Calculated properties

According to rigid-ion Morse (force field), tetragonal BaO3Ti [P4mm] ((001) biaxial strain, ε = -1.2%) (remark: doubtful) has a volume of 13 Å³ per atom. As measured, unstrained BaO3Ti (P4mm) has a volume of 12.86 Å³/atom (diffraction).

According to LDA, ordered Cd0.5Hg0.5S [P-4m2] has a volume of 24 Å³ per atom.

At the r2SCAN level, La5AgPb3 [P63/mcm] (+2.4% biaxial strain in the (10-10) plane) shows a volume of 34 Å³ per atom.

At the r2SCAN level, Hf3N6TiZr2 [C2/m] ([001] axis strained uniaxially by +2.4%) shows a volume of 12 Å³ per atom.

At the MACE-MPA-0 (machine-learned potential) level, epsilon-FeSi [P213] (+0.5% biaxial strain in the (111) plane) shows a volume of 11 Å³ per atom.

At the PBE level, ordered NiSi0.5Ge0.5 [Pmc2_1] ([010] axis strained uniaxially by -1.5%) shows a volume of 13 Å³ per atom.

At the PET-MAD-S 1.6+D3(BJ) (machine-learned potential) level, PbHgS2 [R3m] (at 6 GPa) shows a volume of 22 Å³ per atom.

At the MACE-MPA-0+D3(BJ) (machine-learned potential) level, O5Ta2 [Cmmm] shows a volume of 14 Å³ per atom. Measurements on O5Ta2 (Pmmm) find a volume of 12.73 Å³/atom (diffraction).